DFT results

DFT-PBEsol predicts that the (100) surface of B₂CLuNi₂ (space group I4/mmm) (6.9 Å film) has a surface formation energy of 2.57 J m⁻².
SCAN gives a Cl_O center in CuO (space group P4₂/mmc) (1 in 16) a DOS within ~0.4 eV of E_F of 0.565 states/eV per atom.
PBE+D3(BJ) gives a free-standing 2D crystal of BiSbSeTe₂ (space group R3m) (1 layer) a computed minimum direct energy gap of 0.992 eV.
DFT (LDA) gives a free-standing 2D crystal of CrS₃Si (remark: not the ground state) a net spin moment of 0.60 μB/atom.
PBE+D3 predicts that a C_N center in Ca₄In₂N (space group I4₁/amd) (1 in 4) has a DOS within ~0.4 eV of E_F of 0.409 states/eV per atom.
MACE-MPA-0 (machine-learned potential) predicts that a neutral Scᵢ center in Ga₂InO₆Sc (space group P3̄m1) (30-atom cell, from the pure elements) has an energy of formation of 1.65 eV.
DFT-PBE gives the (11-20) surface of delafossite AgAlO2 (space group R-3m) (7.3 Å film) an IP of 5.21 eV.
DFT-PBEsol gives C11b NbSi₂ a DOS within ~0.2 eV of E_F of 0.313 states/eV per atom and an average v_F of 6.719 10⁵ m/s.
DFT-HSE06 predicts that a neutral V_Te center (site 4 of 6) in a sheet of BiSb₂ScTe₆ (20-atom cell) has a computed widest band gap in the vicinity of the Fermi level of 0.478 eV and a computed energy of the lowest unoccupied state relative to the highest occupied state of 0.329 eV.
DFT-PBE predicts that a neutral V_Si center (next to 3 Ge and 1 Si) in ordered Si₀.₅Ge₀.₅ (space group P3m1) (24-atom cell) has a mean outward NN displacement Δr around the defect of -0.135 angstrom and a largest displacement magnitude among host-lattice atoms of 0.304 angstrom.
DFT-r2SCAN gives ilmenite-type NiO₃Ti (remark: not the ground state; doubtful: it includes the strain energy of another functional's geometry) a formation energy from the elements of -2.47 eV per atom. Measurements on it find a formation enthalpy of -1202 kJ/mol (298 K, Kubaschewski's thermochemical tables).
DFT-PBEsol gives the (110) surface of MoNTi (space group I4₁md) (5.9 Å film) a DOS within ~0.2 eV of E_F of 0.951 states/eV per atom.
HSE06+D3(BJ) gives a (111) surface slab of Ag₂O (about 11 Å thick, with S for the outermost O) an IP of 5.94 eV.
PBE+D4 gives the (110) surface of AlCuGa (space group F4̄3m) (8.1 Å film) (remark: doubtful: it includes the strain energy of another functional's geometry) a surface formation energy of 1.50 J m⁻².
DFT-PBE predicts that Al₆AsPSb₄ (space group C222) has a calculated density of 3.821 g/cm³, a mean nearest-neighbor separation of 2.569 angstrom, a cell parameter a of 6.026 angstrom, a lattice constant b of 18.07 angstrom, a unit-cell parameter c of 6.026 angstrom and an average bond length from P to its 4 closest atoms of 2.460 angstrom.
PET-OMat-S (machine-learned potential) gives a sheet of SnGeTe3Se (remark: doubtful: the cell and its end members may not have kept one structure) an alloy formation energy referenced to the corresponding SnGeSe₄ and SnGeTe₄ sheets of 15.05 meV/atom.
DFT-PBE predicts that As₂S₆Zr (space group P4₂/m) has an average volume per atom of 29.2 Å^3/atom.
DFT-r2SCAN predicts that a B_C center in 3C-CGe (1 in 16) (remark: doubtful) has a M_tot per cell of 0.342 Bohr magnetons and a max. atomic spin moment m_s of 0.039 Bohr magnetons.
DFT-PBEsol gives a Ga_Ge center (6-fold site) in CoGe₂Ni₃Si₂ (space group Pm) (25% Ga) a DOS within ~0.4 eV of E_F of 0.315 states/eV per atom.
DFT (LDA) predicts that a neutral W-on-V antisite in VW2N3 (space group R32) (24-atom cell) has a DOS within ~0.4 eV of E_F of 0.496 states/eV per atom.
DFT-r2SCAN gives Ba₂I₂O (space group Ibam) a cell parameter a of 7.578 angstrom, a lattice constant b of 14.10 angstrom and a unit-cell parameter c of 6.836 angstrom. When it is measured, a = 7.492, b = 13.909, c = 6.747 Å (re-indexed published powder X-ray pattern, on the paper's own axes).
PBE+D3(BJ) predicts that a Cl_Se center (3-fold site) in ordered Sb₂Se₁.₅Te₁.₅ (space group C2/m) (16.7% Cl) has a cell parameter a of 19.54 angstrom, a lattice constant b of 4.242 angstrom, a unit-cell parameter c of 7.154 angstrom, a ⟨d_NN⟩ (dopant site, 3-fold coordination) of 2.927 angstrom and a relative change in mean atomic volume of 1.698 %.
DFT-PBE gives the (11-20) surface of InGaAlAs3 (space group P3m1) (6.2 Å film) an IP of 5.11 eV.
DFT-PBE predicts that the (112̄0) surface of ordered AlP₀.₅As₀.₅ (space group R3m) (11.8 Å film) has a computed minimum direct energy gap of 1.488 eV.
PET-OMat-S (machine-learned potential) gives the (001) surface of high-temperature clinoenstatite (MgO₃Si) (space group C2/c) (9.9 Å film) a surface formation energy of 1.07 J m⁻².
DFT (LDA) predicts that BrCl₄Cs₂ITi (space group I4mm) has a calculated density of 4.180 g/cm³, a mean nearest-neighbor separation of 2.655 angstrom, a cell parameter a of 7.393 angstrom, a unit-cell parameter c of 9.629 angstrom, a mean nearest-neighbour (NN) separation for iodine of 2.747 angstrom and a mean nearest-neighbour (NN) separation for chlorine of 2.317 angstrom.
MS2 gives a free-standing 2D crystal of GaS (space group R3m) (4 layers) an IP of 5.88 eV. When GaS (P63/mmc) is measured, the ionisation energy is 6.5 eV.
DFT-r2SCAN predicts that a neutral V_Se center (site 4 of 7) in Nb₂SSe₇W₂ (space group P3m1) (48-atom cell, from the pure elements) (remark: doubtful: it includes the strain energy of another functional's geometry) has an energy of formation of 2.08 eV.
rev-vdW-DF2 predicts that Ga₂InN₃ (space group P6₃/mcm) has a calculated density of 4.768 g/cm³, a mean nearest-neighbor separation of 1.887 angstrom, a cell parameter a of 5.755 angstrom, a unit-cell parameter c of 7.193 angstrom and an average bond length from Ga to its 3 closest atoms of 1.852 angstrom.
RPBE predicts that a neutral Nb_Y center (site 2 of 2) in NbO₈TaY₂ (space group C2) (24-atom cell) has a M_tot per cell of 2 Bohr magnetons and a max. atomic spin moment m_s of 0.973 Bohr magnetons.
DFT-PBE gives the (110) surface of CsCl-type IK (12.3 Å film) a surface formation energy of 0.12 J m⁻². In the lab, IK (Fm-3m) shows a surface energy of 0.139 J/m² ((001) face, extrapolated to 0 K, cleavage or contact angle).
DFT-PBEsol gives a Hg_Li center (site 2 of 2) in Li₂NbO₆Ta (space group R3) (1 in 8) a cell parameter a of 5.222 angstrom, a unit-cell parameter c of 13.80 angstrom, a ⟨d_NN⟩ (dopant site, 6-fold coordination) of 2.443 angstrom and a relative change in mean atomic volume of 3.554 %.